DFT results

Formula, Space group, System, Functional, Remark, Result, expt.
HfAgAu7, Fmm2, -, DFT (PBEsol), -, formation energy from the elements -0.18 eV per atom, -
(100)-oriented ordered Hg0.6Zn0.4Te surface, C2, 20.0 Å thick, HSE06 hybrid DFT, -, electron affinity χ 4.37 eV, -
IrRuRh3Pt2, Cm, -, DFT (PBEsol), -, density of states N(E) averaged over approximately EF ± 0.4 eV 1.262 states/eV per atom; G_VRH 172.5 GPa; E_Hill 437.4 GPa; highest phonon frequency at q = 0 for the cell used in the calculation 221.5 1/cm; enthalpy of mixing ΔH_mix from the C2/m end members Ru2Rh3Pt2 and Ir2Rh3Pt2 -4.607 meV/atom; polycrystalline Poisson's ratio ν (Hill average) 0.268, -
YPd6Zn5, Cmmm, -, HSE06 hybrid DFT, -, theoretical E_gap 0.00 eV, -
(11-20)-oriented NaGeP surface, P6_3mc, 3.6 Å thick, r²SCAN+rVV10, -, electron affinity χ 2.64 eV, -
Cu9Sn2Sb, C2/m, "Ag substituting for Cu (site 1 of 4), substituted fraction x = 1/36", r2SCAN meta-GGA, -, density of states N(E) averaged over approximately EF ± 0.4 eV 0.270 states/eV per atom, -
1T-niobium ditelluride, -, "2D sheet, 1 layer thick", r²SCAN+D3(BJ), -, formation energy from the elements -0.39 eV per atom, -
Ba2PdGe, R3m, "(11-20) surface, 4.5 Å film", r²SCAN+SOC, -, WF 2.65 eV, -
ScAlCl6, R3, "sheet, 1 layer", rev-vdW-DF2, -, electron affinity χ 4.35 eV, -
Ti5V3N2, I4/mmm, -, HSE06 hybrid DFT, doubtful: the cell and its end members may not have kept one structure, enthalpy of mixing ΔH_mix from the Pm-3m end members Ti4N and V4N -46.99 meV/atom, -
Sc4CN, P2/m, "neutral Sc vacancy (next to 1 C and 2 N), supercell size: 24 atoms", HSE06 hybrid DFT, -, density of states N(E) averaged over approximately EF ± 0.4 eV 0.494 states/eV per atom, -
La2Ir4Sn3Ge, P-4m2, "neutral Sn vacancy (4-fold site), 30-atom simulation cell, with respect to the elemental phases", vdW-DF-cx, doubtful: it includes the strain energy of another functional's geometry, defect formation enthalpy ΔHf 0.44 eV, -
hexagonal ditantalum nitride, P-31m, "Ga substituting for Ta, with 5.56% gallium", r²SCAN+SOC, -, density of states N(E) averaged over approximately EF ± 0.4 eV 0.324 states/eV per atom, -
SnSi5C6, Pmm2, "Ga substituting for Sn, substituted fraction x = 1/6", r²SCAN+SOC, doubtful, substitutional energy -0.66 eV, -
(110)-oriented AgIn4 surface, I4/mmm, 9.3 Å thick, r2SCAN meta-GGA, -, WF 4.07 eV, -
Y4AlS3, Cmmm, "neutral Y self-interstitial, 32-atom simulation cell, with respect to the elemental phases", r²SCAN+SOC, doubtful: it includes the strain energy of another functional's geometry, defect formation enthalpy ΔHf 4.49 eV, -
PtPd12Bi3, P4/mmm, -, WC, -, density of states N(E) averaged over approximately EF ± 0.4 eV 0.798 states/eV per atom, -
CdI2-type hafnium ditelluride, -, "Gd substituting for Hf, substituted fraction x = 1/9", r²SCAN+D3(BJ), -, density of states N(E) averaged over approximately EF ± 0.4 eV 0.180 states/eV per atom; DOS spin polarization near EF 0.66 %; total spin moment ms of the cell 6.946 μB; max. atomic spin moment ms 7.061 μB, -
(110)-oriented ordered In0.5Ga0.5As surface, Amm2, 8.7 Å thick, DFT-LDA, -, theoretical E_gap 0.00 eV, "In0.5Ga0.5As (alloy, F-43m): band gap 0.72 eV (polycrystal, 300 K, direct, n = 5e16 to 2.5e18 cm-3, photoconductivity)"
Ta3NbIr2Al6, P3m1, -, PET-OMat-S (machine-learned potential), -, bulk modulus B0 171 GPa, -
Ca2PdCuAl4, Amm2, "neutral Al vacancy (12-fold site), 32-atom simulation cell, with respect to the elemental phases", r2SCAN meta-GGA, -, defect formation enthalpy ΔHf 1.96 eV, -
HfNi2Si2, I4/mmm, -, HISS, -, density of states N(E) averaged over approximately EF ± 0.4 eV 0.313 states/eV per atom, -
Hg15BiO16, Cm, -, HSE06+D3(BJ), -, theoretical largest energy gap near the Fermi level 1.132 eV; theoretical energy separation between the highest filled and lowest empty states 0.000 eV, -
iron monoboride, Cmcm, -, PBEsol+DMFT, -, largest paramagnetic-state d-shell local moment at long times 0.983 μB; max. d-shell μ_inst 1.927 μB, -
Ti5Ta, P-62m, "(10-10) surface, 8.7 Å film", r²SCAN-L, "doubtful: the cells may differ in a second way, such as a distortion that only some of them made, so their differences needn't come from the stated change", density of states N(E) averaged over approximately EF ± 0.2 eV 1.671 states/eV per atom, -
Ti8GaC4, C2/m, "Ta substituting for Ti (site 2 of 2), substituted fraction x = 1/16", DFT-LDA, doubtful: it includes the strain energy of another functional's geometry, substitutional energy 0.15 eV, -
La6CSb2, Fm-3m, -, MACE-MPA-0 (machine-learned potential), -, G_VRH 14.31 GPa; E_Hill 38.53 GPa; elastic modulus C11 50.99 GPa; elastic modulus C12 37.08 GPa; elastic modulus C44 23.11 GPa; polycrystalline Poisson's ratio ν (Hill average) 0.346, -
Ti2Pd3, Cmcm, -, PET-MAD-S 1.6 (machine-learned potential), -, formation energy from the elements -0.63 eV per atom, -
VSe2, R3m, -, rVV10, -, density of states N(E) averaged over approximately EF ± 0.2 eV 0.373 states/eV per atom; average electron speed at the Fermi level 1.498 10⁵ m/s; DOS spin polarization near EF -60.72 %; max. atomic spin moment ms 0.933 μB, -
MgZn3O4, Cc, "neutral Zn vacancy (site 2 of 3), 32-atom cell", DSH, doubtful, theoretical largest energy gap near the Fermi level 1.760 eV, "MgZn3O4 (alloy, P63mc): band gap 3.83 eV (film, optical absorption)"
ScCu9Ga2, R-3m, "Al substituting for Ga, substituted fraction x = 1/8", HSE06 hybrid DFT, -, density of states N(E) averaged over approximately EF ± 0.4 eV 0.398 states/eV per atom, -
(110)-oriented Zr8C3N2 surface, C2/m, 16.7 Å thick, r2SCAN meta-GGA, -, mean NN distance 2.237 Å; vertical distance between the film's topmost and bottommost nuclei 15.29 Å; separation of the closest pair of atoms 2.116 Å, -